We ran DFT (PBEsol) on potassium bifluoride [P63/mmc] and found that its bulk modulus B_0 is 23 GPa. In experiments on KHF2 (I4/mcm), the bulk modulus is 25.1 GPa (powder). When ZrRh [Pm-3m] is calculated with vdW-DF-cx, the bulk modulus B_0 is 185 GPa. We ran BEEF-vdW on AgIn3As2S2 [P-4m2] and found that its bulk modulus B_0 is 45 GPa. When KAg2AsCl6 [R-3] is calculated with PET-MAD-S 1.6 (machine-learned potential), the bulk modulus B_0 is 17 GPa. When SnGe2SiO8 [Cmmm] is calculated with MACE-MPA-0 (machine-learned potential), the bulk modulus B_0 is 212 GPa. When Ru3Ag2Co2 [C2/m] is calculated with MACE-MPA-0 (machine-learned potential), the bulk modulus B_0 is 160 GPa. We ran DFT (PBEsol) on Sc5Co4Ge [P4/mmm] and found that its bulk modulus B_0 is 114 GPa. We ran PET-OMat-S (machine-learned potential) on TiCo8 [I4/mmm] and found that its bulk modulus B_0 is 179 GPa. We ran rev-vdW-DF2 on ThOI2 [R3m] and found that its bulk modulus B_0 is 40 GPa. We ran PET-OMat-S (machine-learned potential) on CoMn7B4 [Amm2] and found that its bulk modulus B_0 is 219 GPa. When CoPt2Pd5 [I4/mmm] is calculated with EAM (force field), the bulk modulus B_0 is 236 GPa. We ran PET-OMat-S (machine-learned potential) on Sc2MnZrO6 [R3] and found that its bulk modulus B_0 is 157 GPa. When In2AlP2As [I4/mmm] is calculated with BEEF-vdW, the bulk modulus B_0 is 70 GPa. When Sc3PdNi2 [P4/mmm] is calculated with DFT (r2SCAN), the bulk modulus B_0 is 118 GPa. We ran MACE-MPA-0 (machine-learned potential) on CuPdNi2Al2 [Amm2] and found that its bulk modulus B_0 is 148 GPa. We ran DFT (r2SCAN) on MoMnIrGe [F-43m] (remark: doubtful) and found that its bulk modulus B_0 is 214 GPa. When NbMo5N3 [P3m1] is calculated with PET-OMAD-S (machine-learned potential), the bulk modulus B_0 is 292 GPa. We ran DFT (PBEsol) on WAs4 [C2/c] and found that its bulk modulus B_0 is 107 GPa. When Pb7STe6 [R-3m] is calculated with PET-OMAD-S (machine-learned potential), the bulk modulus B_0 is 43 GPa. We ran DFT (PBEsol) on Pt4GeTe5 [R-3m] and found that its bulk modulus B_0 is 111 GPa. We ran MACE-MPA-0 (machine-learned potential) on CrZn [P4/nmm] (on the lattice of CrAl) and found that its bulk modulus B_0 is 75 GPa. When KInCl3 [R-3] is calculated with DFT (PBEsol), the bulk modulus B_0 is 19 GPa. When AlGa4NP4 [R3m] is calculated with PET-OMAD-S (machine-learned potential), the bulk modulus B_0 is 91 GPa. When RbBi2 [Fd-3m] is calculated with DFT-LDA, the bulk modulus B_0 is 37 GPa. We ran DFT (PBEsol) on MgCdZn2S4 [I-42m] and found that its bulk modulus B_0 is 68 GPa. When Ta2SiC [P63/mmc] is calculated with PET-MAD-S 1.6 (machine-learned potential), the bulk modulus B_0 is 201 GPa. When HfCoPdIn [P-43m] is calculated with MACE-MPA-0 (machine-learned potential), the bulk modulus B_0 is 138 GPa. When KFeF6 [R-3] is calculated with PET-OMat-S (machine-learned potential), the bulk modulus B_0 is 18 GPa. We ran DFT (PBEsol) on ScAuPd4 [F-43m] (on the lattice of ErAuPd4) and found that its bulk modulus B_0 is 136 GPa. When Ca2OPo [P4/nmm] is calculated with PET-MAD-S 1.6 (machine-learned potential), the bulk modulus B_0 is 54 GPa. We ran PET-OMat-S (machine-learned potential) on Co2SbPO6 [Cmcm] (remark: not the ground state) and found that its bulk modulus B_0 is 89 GPa. When Mn2FeCo4Ni5 [Pmm2] is calculated with MACE-MPA-0 (machine-learned potential), the bulk modulus B_0 is 179 GPa.